Computed values

In the lab, undoped HfS2 (1T, CdI2-type, P-3m1) shows a band gap of 1.99 eV (300 K, optical absorption). At the vdW-DF3-opt1 level, a rhodium dopant on a hafnium site in 1T-HfS2 (No. 164) (sublattice concentration 1/9) shows a theoretical widest gap near the Fermi level of 0.936 eV and a theoretical gap between filled and empty levels of 0.000 eV.
According to DFT-r2SCAN, cubic AlCoVTi (No. 216) (remark: doubtful) has an electron effective mass of 2.28 m_e.
According to DFT-r2SCAN, monoclinic ZrHf3Sn4S12 (No. 6) has a hole mass (harmonic mean over directions) of 0.670 m_e and an energy of mixing from SnZrS3 and SnHfS3 in the Pnma structure of 0.213 meV/atom.
According to DFT-HSE06, the (110) facet of cubic SnZnRhRu (No. 216) (thickness t = 8.7 Å) (remark: doubtful: it includes the strain energy of another functional's geometry) has a surface energy of 1.80 J/m2.
According to rVV10, the (11-20) facet of hexagonal TiGe2 (No. 180) (thickness t = 10.6 Å) (remark: doubtful: it includes the strain energy of another functional's geometry) has a surface energy of 1.49 J/m2.
At the PET-OMAD-S (machine-learned potential) level, the neutral carbon vacancy (next to 3 Nb and 3 Ti) in trigonal Ti2NbC3 (No. 164) (pure-element reservoirs, 24-atom supercell) shows a formation energy of 0.86 eV.
At the DFT-PBEsol level, a (11-20) surface slab of AlV2C (thickness: approx. 7 Å, indexing: ordered cell, substitution: Si for outermost Al) shows a density of states within about 0.2 eV of the Fermi level of 0.659 states/eV per atom.
At the DFT-r2SCAN level, the (11-20) facet of trigonal PdAs2O6 (No. 162) (thickness t = 7.4 Å) shows an electron affinity of 6.41 eV.